First-principles data

Compound & Symmetry & Case & experimental value & Functional & Result \\
\hline
Be$_2$Zn$_5$S$_7$ & R3m & - & - & HSE06 hybrid DFT & computed minimum vertical band gap 3.688 eV; hole effective mass (harmonic mean over directions) 0.545 m₀ \\
Y3Mn3Zn2N2 & R-3m & - & - & HSE06 hybrid DFT & computed VBM–CBM gap 0.00 eV \\
Ca$_2$HgO$_2$Cl$_2$ & C2/m & - & - & DD-RSH-CAM & computed minimum vertical band gap 6.632 eV \\
ScAg$_5$ & C2/m & - & - & SevenNet-0 (machine-learned potential) & volume per atom 18.5 Å³/atom \\
BaZr$_4$O$_9$ & Pmmn & - & - & r2SCAN meta-GGA & computed minimum vertical band gap 5.019 eV \\
BaAl2Sn2O8 & P-3 & - & - & DFT (PBEsol) & G$_{Hill}$ 21.66 GPa; Hill-averaged Young's modulus 59.28 GPa; elastic constant C$_{11}$ 115.1 GPa; elastic constant C$_{12}$ 67.51 GPa; elastic constant C$_{13}$ 53.18 GPa \\
MnP-type ruthenium monophosphide & - & at 8 GPa & - & r2SCAN meta-GGA & mean density of states in a window of roughly ±0.2 eV centred on E$_F$ 0.497 states/eV per atom \\
LaNiO$_3$ & R$\bar{3}$c & under biaxial strain of +3% in the (0001) plane & unstrained LaNiO3 (R-3c): a = 5.454, c = 13.101 Å (diffraction); unstrained LaNiO3 (perovskite, R-3c): density = 7.212 g/cm³ (from unit-cell volume) & r2SCAN meta-GGA & lattice parameter a 5.588 Å; c-axis lattice parameter 12.78 Å; theoretical density 7.078 g/cm³; nearest-neighbor distance averaged over all atoms 2.063 Å; shortest O nearest-neighbour distance 1.957 Å; longest O bond length in the first coordination shell 1.957 Å \\
Mn$_2$Fe$_3$Pd$_2$Ni$_3$ & P4/mmm & at the lattice parameters of Mn$_2$Fe$_3$Co$_2$Ni$_3$ & - & HSE06 hybrid DFT & magnetic moment 1.89 μB/atom \\
LiHfRhPb & F$\bar{4}$3m & - & - & PET-OMat-S (machine-learned potential) & enthalpy of formation -0.47 eV per atom \\
Kr & P63/mmc & - & - & r2SCAN+D3(BJ) & volume per atom 46.3 Å³/atom \\
Ni$_2$SnSb & P$\bar{6}$m2 & under biaxial strain of +2.25% in the (11$\bar{2}$0) plane & - & r2SCAN meta-GGA & volume per atom 17.4 Å³/atom \\